Calculated properties

OsMnTi$_{2}$ in Fm$\bar{3}$m, #225; r²SCAN+rVV10 (remark: doubtful); density of states within about 0.4 eV of the Fermi level 0.596 states/eV per atom; spin polarisation near the Fermi level -65.29 %
bcc In, (111) surface, 10.7 Å slab; GGA-PBEsol; surface energy 0.48 J/m2; vs measured: In (I4/mmm): mean surface energy 0.674 J/m² (high temperature, near melting point)
ordered Ga$_{0.25}$Al$_{0.75}$N in P3m1, #156, (11$\bar{2}$0) surface, 6.3 Å slab; GGA-PBEsol; ionization energy 5.88 eV
Al$_{3}$Ga$_{2}$Sb$_{4}$As in R3m, #160, (11$\bar{2}$0) surface, 6.5 Å slab; GGA-PBE; surface energy 0.53 J/m2
ordered Mg$_{0.2}$Zn$_{0.8}$O in I$\bar{4}$, #82, (100) surface, 14.4 Å slab; r²SCAN (remark: doubtful: it includes the strain energy of another functional's geometry); surface energy 1.92 J/m2
SnO in Pmn2$_{1}$, #31, two-dimensional (2D) nanosheet, 1 layer thick; revTPSS; electron affinity 2.95 eV; vs measured: SnO (P4/nmm): electron affinity 3.8 eV (printed film about 4 nm thick, UPS)
rhombohedral Sb in R-3m, neutral Sb vacancy, 32-atom cell, from the pure elements; GGA-PBEsol; formation energy 1.35 eV; vs measured: Sb (rhombohedral, R-3m): vacancy formation energy 1.4 eV
Al$_{3}$As$_{2}$Sb in Imm2, #44; MACE-MPA-0 (machine-learned potential); elastic Debye temperature 318.2 K
Al$_{2}$BiLaO$_{6}$ in P4$_{2}$/mcm, #132; GGA-PBEsol; lattice constant a 5.308 Å; lattice constant c 7.618 Å; density 7.702 g/cm³; mean distance to the nearest neighbour 2.016 Å; mean distance from La to its 12 nearest neighbours 2.672 Å
C, substitutional N atom in a sheet, dopant: N, 5.56%; GGA-PBE; work function 3.22 eV
WHfCGe in R3m, #160, B replacing C, site fraction 1/7; r²SCAN; density of states within about 0.4 eV of the Fermi level 0.327 states/eV per atom
rhombohedral B4C in R-3m, neutral B vacancy (next to 5 B and 1 C), 30-atom cell; r²SCAN; computed gap between filled and empty levels 0.000 eV
Cd$_{2}$Pb$_{3}$S$_{3}$Te$_{2}$ in R3m, #160; PET-OMAD-S (machine-learned potential); shear modulus (Hill average) 20.10 GPa; Young's modulus (Hill average) 53.82 GPa; elastic constant C11 79.60 GPa; elastic constant C12 44.78 GPa; elastic constant C13 44.26 GPa; elastic constant C33 76.20 GPa
Nb3WS3Se4Te in Cm; LDA; volume 20.6 Å³/atom
HfSrSe$_{6}$, neutral Se vacancy (4-fold site) in a sheet, relative to the pure elements, supercell of 32 atoms; PET-MAD-S 1.6 (machine-learned potential); formation energy 0.69 eV
PdLi in P$\bar{6}$m2, #187; PET-OMat-S (machine-learned potential); volume 14.1 Å³/atom; vs measured: volume 13.70 Å³/atom (diffraction)
Cu$_{3}$Li$_{2}$NaCl$_{6}$ in P31m, #157; HSE06 (remark: doubtful: it includes the strain energy of another functional's geometry); energy of mixing from LiCuCl2 and NaCuCl2 in the P3m1 structure -7.194 meV/atom
NbTiN$_{2}$ in I4$_{1}$/amd, #141; PET-OMAD-S (machine-learned potential); formation energy -1.57 eV/atom
ordered Zr$_{0.5}$Ti$_{0.5}$Si in Pmn2$_{1}$, #31, Hf replacing Zr, dopant: Hf, 12.5%; GGA-PBE; density of states within about 0.4 eV of the Fermi level 0.380 states/eV per atom
InGa3N4 in P-43m; GGA-PBEsol (remark: doubtful: it includes the strain energy of another functional's geometry); energy of mixing from InN and GaN in the F-43m structure 40.97 meV/atom
FeCoNi in P3m1; EAM (force field) (remark: without LO-TO splitting); highest zone-center phonon frequency 270 cm-1
ordered SnS$_{0.75}$Se$_{0.25}$ in Pm, #6; HSE06@PBE; computed band gap 1.12 eV; vs measured: SnS0.75Se0.25 (alloy, orthorhombic, Pnma): smallest direct gap 1.2 eV (film, UV-Vis transmission)
MoCrO$_{6}$ in P4cc, #103; GGA-PBEsol; density 4.016 g/cm³; mean distance to the nearest neighbour 1.713 Å; lattice constant a 4.897 Å; lattice constant c 8.414 Å; mean distance from Cr to its 5 nearest neighbours 1.743 Å
Pt in Fm-3m, (001) surface, 11.8 Å film; GGA-PBEsol; surface energy 2.20 J/m2; vs measured: Pt (Fm-3m): mean surface energy 2.28 J/m² (solid at melting point)
Ag$_{6}$InLiO$_{4}$ in R$\bar{3}$m, #166; MACE-MPA-0 (machine-learned potential); shear modulus (Hill average) 3.19 GPa; Young's modulus (Hill average) 9.39 GPa; elastic constant C11 55.80 GPa; elastic constant C12 50.02 GPa; elastic constant C13 47.11 GPa; elastic constant C33 54.22 GPa
Mo$_{2}$W$_{2}$S$_{7}$Te in P3m1, #156, P replacing S (site 1 of 7), site fraction 1/21; r²SCAN+D3(BJ); lattice constant a 3.219 Å; lattice constant c 24.91 Å; mean distance from the doped site to its 3 nearest neighbours 2.411 Å; change in volume per atom -0.561 %
GaInAsSb in P3m1, #156; GGA-PBEsol; density of states within about 0.2 eV of the Fermi level 0.105 states/eV per atom
ZnCuO$_{2}$, (110)-cut slab, approximately 8 Å in thickness, {110}-oriented with respect to the parent tetragonal axes; GGA-PBEsol; lattice constant a 3.437 Å; lattice constant b 7.762 Å; mean distance to the nearest neighbour 1.882 Å; height between the outermost atoms 5.967 Å
GeHf$_{5}$N$_{8}$ in I$\bar{4}$, #82; GGA-PBE; computed widest gap near the Fermi level 1.808 eV; computed gap between filled and empty levels 1.808 eV
Al$_{2}$Ga$_{4}$As$_{5}$Sb in P3m1, #156, Te replacing As (site 2 of 5), site fraction 1/15; GGA-PBEsol (remark: doubtful: it includes the strain energy of another functional's geometry); substitution energy 0.86 eV
Al$_{4}$Cu, (001)-cut slab, ≈12-Å-thick layer, film plane {311} in the underlying cubic frame, outermost Al exchanged for In; GGA-PBE; mean distance to the nearest neighbour 2.669 Å; height between the outermost atoms 11.38 Å; distance from a replaced site to the nearest atom of the rest of the film 2.910 Å
ordered Hg$_{0.5}$Zn$_{0.5}$S in R3m, #160, neutral interstitial O atom, relative to the pure elements, supercell of 28 atoms; r²SCAN; formation energy -0.29 eV